Simulation summary

Compound	Symmetry	Theory	K0 [GPa]	measured
Zr3Mn4Ge4	Immm, no. 71	DFT-r2SCAN	110	-
MoNi7	P-6m2, no. 187	DFT-r2SCAN	236	-
Mn (manganese metal)	R3c, no. 161	DFT-r2SCAN	66	Mn (I-43m): bulk modulus 131 GPa (powder, X-ray diffraction in a diamond anvil cell to 42 GPa)
Sc2Pd3Si	P63/mmc, no. 194	DFT-r2SCAN	148	-
TlNb2PS10	Pc, no. 7	r2SCAN+rVV10	26	-
Ti2Pt3Zn	C2/m, no. 12	DFT-r2SCAN	210	-
SrRu2C2	Fddd, no. 70	DFT-r2SCAN	194	-
C11H12N4O3S	P-1	r2SCAN+rVV10	17	-
eta-carbide W6Fe6C	-	DFT-r2SCAN	265	-
AgCr(PO4)2	P-1, no. 2	r2SCAN+U	64	-
thiospinel CuTi2S4	Fd-3m, no. 227	DFT-r2SCAN	100	-
Pd2Ag2Zn	I4/mmm, no. 139	DFT-r2SCAN	134	-
CaTaF7 (calcium heptafluorotantalate)	P21/m, no. 11	DFT-r2SCAN	65	-
LaFeSi2	P21/m, no. 11	DFT-r2SCAN	94	-
V4CrSi3	I4/mcm, no. 140	DFT-r2SCAN	190	-
CuH10As4O16	P-1	r2SCAN+rVV10	38	-
La3Ga4Si6	P-3m1, no. 164	DFT-r2SCAN	75	-
Sr2Au3Al4Sn	P-4m2, no. 115	DFT-r2SCAN	77	-
YAlSi2	P-3m1, no. 164	DFT-r2SCAN	84	-
Ag2CdSiTe3S	Cm, no. 8	r2SCAN+rVV10	47	-
Ca2YPt3	Cmmm, no. 65	DFT-r2SCAN	85	-
La2Pt3AuAl4	P-4m2	DFT-r2SCAN	119	-
Sr8Sn2Si	C2/m	DFT-r2SCAN	23	-
HfZn	Pm-3m, no. 221	DFT-r2SCAN	126	-
Y3PtGa3Ge2	P-62m, no. 189	DFT-r2SCAN	90	-
NbGa2Al	I-4m2, no. 119	DFT-r2SCAN	139	-
CaBr2·6H2O	P321	r2SCAN+rVV10	26	-
Ba2Au3Zn4Bi	P-4m2, no. 115	DFT-r2SCAN	61	-
SrFeF5	C2/c, no. 15	r2SCAN+U	68	-
BiIn2S4	P4/nnc	r2SCAN+rVV10	23	-
Ta4ZnGa	P4/mcc, no. 124	DFT-r2SCAN	202	-
Mn8Sn2B3	Pmmn	DFT-r2SCAN	109	-